zircon-type ErVO$_{4}$ / rev-vdW-DF2 / formation energy -3.21 eV/atom
LaB$_{6}$ (Pm$\bar{3}$m) / revPBE / isotropic shear modulus 125 GPa / isotropic Young's modulus 301 GPa / isotropic Poisson's ratio 0.203 / elastic constant C11 458 GPa / elastic constant C12 24.0 GPa / elastic constant C13 24.0 GPa [experiment: Young's modulus 479 GPa (CaB6 type), Poisson's ratio 0.2, C11 474 GPa (single crystal, 200 K, ultrasonic), C12 18 GPa (single crystal, 200 K, ultrasonic)]
A15 Mo$_{3}$Al (Pm$\bar{3}$n) / vdW-DF3-opt2 / formation energy -0.23 eV/atom
Bi$_{2}$Hg$_{3}$S$_{2}$Cl$_{8}$ (C2/m) / HSE06 / formation energy -0.80 eV/atom
α-La$_{2}$S$_{3}$ / BEEF-vdW / formation energy -2.26 eV/atom [experiment: formation enthalpy -1287 kJ/mol (orthorhombic)]
β-LiGaO$_{2}$ / vdW-DF2 / volume 11.5 Å³/atom [experiment: volume 10.75 Å³/atom (diffraction)]
tetragonal WSi$_{2}$ / OFR2 / volume 13.4 Å³/atom [experiment: volume 13.48 Å³/atom (diffraction)]
Heusler Rh$_{2}$MnSn / revPBE (remark: in its own antiferromagnetic order) / magnetic moment 0.00 μB/atom [experiment: saturation moment per atom 0.775 μB (L2_1)]
orthorhombic LaFeO$_{3}$ / HSE06 (remark: in its own antiferromagnetic order) / magnetic moment 0.00 μB/atom [experiment: saturation moment per atom 0.0088 μB (orthorhombic perovskite, single crystal, in a saturating field, weak ferromagnetic moment of canted antiferromagnet)]
Ce3Ga3Ge2O10S3 (P-62c) / revPBE+D3 / calculated least direct gap 0.14 eV
Mn2Mo3O8 (P63mc) / HSE06 / calculated band gap 2.63 eV
scheelite-type BaWO$_{4}$ / r2SCAN, harmonic / highest phonon at Γ with LO-TO splitting 938 cm⁻¹
L21 Pd$_{2}$MnSn / AM05 / lattice constant a 6.314 Å [experiment: a = 6.383 Å (polycrystal, X-ray diffraction)]
AlAs, on the r2SCAN structure / HSE06 with spin-orbit coupling / calculated least direct gap 2.77 eV [experiment: smallest direct gap 2.95 eV (cubic)]
EuAuSb (P6$_{3}$/mmc) / r2SCAN / magnetic moment 2.33 μB/atom [experiment: saturation moment per atom 2.273 μB (single crystal, in a saturating field, in the basal plane, Isothermal magnetization at 2 K)]
L12 TaRh3 (Pm-3m) / revPBE / formation energy -0.60 eV/atom
zircon-type YVO$_{4}$ / PBE+D3 / formation energy -3.06 eV/atom
Na$_{3}$Li(SO$_{4}$)$_{2}$·6H$_{2}$O (R3c) / LDA / formation energy -1.65 eV/atom
α-LiBO$_{2}$ / vdW-DF2 / volume 9.8 Å³/atom [experiment: volume 9.26 Å³/atom (diffraction)]
calciotantite (CaTa$_{4}$O$_{11}$) / PBE0 / calculated least direct gap 5.99 eV [experiment: band gap 4.5 eV (optical transmission)]
LiOH (P4/nmm) / HSE06+D3 / volume 8.2 Å³/atom [experiment: volume 9.08 Å³/atom (diffraction)]
MgO (Fm-3m) / r2SCAN / calculated band gap 5.63 eV [experiment: band gap 8.0 eV (rock-salt, approximate value)]
tetragonal Nb$_{5}$Ge$_{3}$ / PBEsol / lattice constant a 10.119 Å / lattice constant c 5.099 Å [experiment: a = 10.146, c = 5.136 Å (W5Si3 type)]
fluorite CdF$_{2}$ / PBEsol / electronic permittivity 2.91 [experiment: electronic permittivity 2.4 (fluorite)]